Simulation summary

| Formula | Space group | Case | Functional | Remark | Result | expt. |
|---|---|---|---|---|---|---|
| thenardite-type Cd<sub>2</sub>SiO<sub>4</sub> | - | - | revPBE | - | elastic constant C33 231 GPa; elastic constant C44 22.5 GPa; elastic constant C66 31.1 GPa | - |
| ErCl<sub>3</sub> | C2/m, no. 12 | - | PBE | - | volume 35.3 Å³/atom | - |
| Ba<sub>2</sub>V<sub>4</sub>Te<sub>3</sub>O<sub>18</sub> | C2/c, no. 15 | - | RPBE | it relaxed far from the starting structure | lattice constant a 21.272 Å; lattice constant b 6.067 Å; lattice constant c 15.425 Å; cell angle β 100.92 degrees | - |
| rock-salt PbTe | - | - | LDA | of the electrons alone, at long wavelengths | refractive index 5.74; birefringence 0.000 | refractive index = 5.5 (infrared, over 3.5-40 um) |
| Yb | Fm-3m | - | revTPSS | - | lattice constant a 5.042 Å | a = 5.46 Å (fcc, 298 K) |
| FeB-type ThSi | - | - | revTPSS | - | volume 23.7 Å³/atom | volume = 24.08 Å³/atom (diffraction) |
| beta-KBiSe<sub>2</sub> | - | - | BEEF-vdW | - | volume 32.0 Å³/atom | volume = 30.22 Å³/atom (298 K, diffraction) |
| rutile MnF<sub>2</sub> | - | - | B3LYP | - | Debye temperature 398 K | Debye temperature = 402.7 K (rutile, 300 K, from elastic constants, Hill average of single-crystal constants, pulse ultrasonic) |
| Hg<sub>3</sub>Se<sub>2</sub>Br<sub>2</sub> | C2/m, no. 12 | - | vdW-DF3-opt2 | - | volume 29.1 Å³/atom | volume = 28.79 Å³/atom (diffraction) |
| Bi<sub>3</sub>O<sub>4</sub>Cl | C2/c, no. 15 | on the r2SCAN structure | G₀W₀@r2SCAN, plus r2SCAN's shift by spin-orbit coupling | - | computed least direct gap 3.83 eV | - |
| Zr<sub>2</sub>InC MAX phase | - | - | HSE06+D3 | - | volume 17.5 Å³/atom | - |
| CuHg(SeO<sub>3</sub>)<sub>2</sub> | P2<sub>1</sub>/c, no. 14 | on the r2SCAN structure | LAK | - | computed band gap 2.08 eV | - |